First-principles data

ZrSi3C4 (R3m), lattice parameters set to TiSi3C4 values by HSE06 -> theoretical band gap 1.7 eV
Ti2GeSi2 (Immm) by HSE06 -> theoretical band gap 0.0 eV
SnLa2BaO6 (R3) by PBEsol -> theoretical band gap 3.1 eV
ZrVI6 (P-31m) by PBEsol0 (remark: not the ground state) -> theoretical band gap 2.2 eV
epsilon-indium(II) selenide, under uniaxial strain of +1% in the [11-20] direction by RS-DDH -> theoretical band gap 1.1 eV [measured: unstrained InSe (P-6m2): band gap 1.31 eV (4 K, near-band-edge photoluminescence peak)]
AlTi2C (R-3m) by HSE06 -> theoretical band gap 0.0 eV [measured: AlTi2C (MAX phase): band gap 0 eV (metallic, no gap)]
ordered SrSn2Sb1.5As0.5 (Cm) by HSE06 -> theoretical band gap 0.2 eV
Au3Sr2Ge (R-3m), +1.5% biaxial strain parallel to (0001), zero out-of-plane strain by HSE06 -> theoretical band gap 0.0 eV
ordered In0.5Al0.5P (R3m), +3% biaxial strain parallel to (11-20), zero out-of-plane strain by r2SCAN+D4 -> theoretical band gap 1.4 eV [measured: In0.5Al0.5P (alloy, F-43m): smallest direct gap 2.61 eV (film, 6e+17 carriers per cm³, p-type cladding layer in laser structure, photoreflectance)]
Al2Ga2N3As (Cmm2) by LAK (remark: doubtful: the gap is so narrow that the bands may be crossed or inverted) -> theoretical band gap 0.1 eV
ordered Zn0.2Hg0.8Se (I-4m2) by WC -> theoretical band gap 0.0 eV
Nb6AgNaO16 (C2) by HSE06 -> theoretical band gap 3.1 eV